Crystal & Space group & Case & Theory & Remark & Result & experiment \\
\hline
2H-SiC & P63mc & - & r2SCAN+rVV10 & - & strongest Raman line above 50 cm⁻¹ 776 cm⁻¹; scattering efficiency of the strongest Raman line above 50 cm⁻¹ 73.2 10⁻⁹ per cm and steradian; scattering efficiency of all the Raman lines above 50 cm⁻¹, longitudinal ones aside 147.7 10⁻⁹ per cm and steradian; share of the strongest Raman line in the spectrum's area 50 %; highest vibration at Γ, without the longitudinal shift 848 cm⁻¹ & SiC (3-layer polytype, F-43m): highest zone-centre phonon 795 cm⁻¹ (Raman) \\
bismuth iridate pyrochlore & - & - & DFT (r2SCAN) & - & energy above competing phases -9 meV/atom; states at Fermi level 0.37 per eV per atom & - \\
LaWN$_3$ (lanthanum tungsten nitride) & R3c, No. 161 & - & DFT (r2SCAN) & - & volume 13.0 Å³/atom & - \\
AlNbO$_3$ & C2/m, No. 12 & - & DFT (r2SCAN) & - & density 5.03 g/cm³; energy above competing phases 61 meV/atom; cohesive energy 6.60 eV/atom & - \\
SrWO$_4$ (strontium tungstate) & I4$_1$/amd, No. 141 & - & DFT (r2SCAN) & - & volume 16.9 Å³/atom & - \\
Ga(SeO$_4$)F & Pnma, No. 62 & - & hybrid DFT (HSE06) & - & calculated band gap 4.90 eV & - \\
YSiHBrF3 & P2/m & - & DD-r2SCANH with spin-orbit coupling & - & calculated band gap 4.65 eV & - \\
HfV$_2$O$_7$ (hafnium pyrovanadate) & Pa$\bar{3}$, No. 205 & - & r2SCAN+U & - & density 3.73 g/cm³; energy above competing phases -39 meV/atom & - \\
Nb$_3$Mo$_2$B$_{12}$ & R$\bar{3}$m, No. 166 & (0001) face & DFT (r2SCAN) & - & work function 4.10 eV & - \\
Nb$_2$ON$_2$F & I4/mmm, No. 139 & - & DFT (r2SCAN) & - & contrast of the reflectance between polarisations at 633 nm 10 points; mean ε2 of the transitions between bands from 800 to 2500 nm 3.1; mean absorption of a small sphere in water from 700 to 1350 nm 20.9 μm² per μm³; mean absorption of a small sphere in water from 400 to 700 nm 11.0 μm² per μm³ & - \\
SrCa$_2$Co$_3$N$_3$ & Cmmm, No. 65 & carriers: electrons & hybrid DFT (HSE06) & without spin-orbit coupling & least vertical distance from the electrons' band to the next, near its edge, in HSE06, up to 5 eV 0.03 eV & - \\
Mg4HfN4 & Cmcm & - & hybrid DFT (HSE06) & - & calculated least direct gap 2.92 eV & - \\